First-principles data

GGA-PBEsol predicts that NaHSe (Ama2) has a CBM effective mass of 0.36 m₀.
mBEEF gives TaN (Pm-3m) a volume per atom of 12.4 Å³ per atom. In the lab, TaN (P6/mmm) shows a volume of 11.28 Å³/atom (diffraction).